First-principles data

Crystal, Symmetry, expt., Method, Heat of formation [eV atom⁻¹]
Sb₃Se₂, No. 166, -, r2SCAN+rVV10, -0.12
TaFeCo, No. 74, -, r2SCAN meta-GGA, -0.09
RbK₂MnH₆, No. 225, -, r2SCAN meta-GGA, -0.20
Na₃GdI₃Br₃, No. 146, -, r2SCAN+rVV10, -1.70
C₇H₆ClN₅, No. 14, -, r2SCAN+rVV10, 0.04
C6H4Br2S3, P21/c, -, r2SCAN+rVV10, 0.11
CsBa2MoF8, P2/m, -, r2SCAN+U, -3.50
C₁₄H₁₆FN₅O₃, No. 2, -, r2SCAN+rVV10, -0.19
CaLa₉Sn₂, No. 123, -, r2SCAN meta-GGA, -0.32
NaTl₂PSe₄, No. 121, -, r2SCAN+rVV10, -0.55
Ca₃Pd₆PtB₂, No. 166, -, r2SCAN meta-GGA, -0.69
CsPmIn₂Br₆, No. 146, -, r2SCAN+rVV10, -1.52
Bi₃Se₄, No. 12, "Bi3Se4 (R-3m): formation enthalpy = -204.5 kJ/mol (powder, 298 K, EMF of concentration cells)", r2SCAN+rVV10, -0.31
BaSrLaWO₆, No. 16, -, r2SCAN+U, -3.03
Cs₃K₂P₄, No. 12, -, r2SCAN+rVV10, -0.55
Rh₂ZnAl, No. 225, -, r2SCAN meta-GGA, -0.86